First-principles data

Q: What does BLYP give for Zr3Te2S in R32 (+1.6% biaxial strain in the (0001) plane, other dimensions held) (remark: without LO-TO splitting)?
A: The highest-frequency Γ mode without LO–TO splitting is 216 1/cm.

Q: What does PBE+rVV10L give for delta′-NbN?
A: The V/N is 10.9 Å3/atom.
In experiments on it, the volume is 10.55 Å³/atom (diffraction).